Calculated properties

MACE-MPA-0 (machine-learned potential) run on In2AlAsSb2 (space group F222, No. 22) finished: volume per atom = 25.2 A^3/atom
GGA-PBEsol run on NbWSi4 (space group C2/m) finished: volume per atom = 13.9 A^3/atom
r²SCAN run on Ta2O5 (space group Cmmm) finished: volume per atom = 13.9 A^3/atom; vs lab value: Ta2O5 (Pmmm): volume 12.73 Å³/atom (diffraction)
GGA-PBEsol run on L12 Fe3Ge finished: volume per atom = 11.6 A^3/atom; vs lab value: Fe3Ge (P63/mmc): volume 12.21 Å³/atom (diffraction)
r²SCAN run on Mg5ZnS2Se3Te (space group Pm, No. 6) finished: volume per atom = 25.4 A^3/atom
r²SCAN run on theta-TaN finished: volume per atom = 10.8 A^3/atom; vs lab value: volume 10.78 Å³/atom (diffraction)
CHGNet 0.3.0+D3(BJ) (machine-learned potential) run on HgS (space group P63mc) finished: volume per atom = 25.9 A^3/atom; vs lab value: HgS (F-43m): volume 25.05 Å³/atom (diffraction)
SevenNet-0 (machine-learned potential) run on Li2FCl (space group P3m1) finished: volume per atom = 15.7 A^3/atom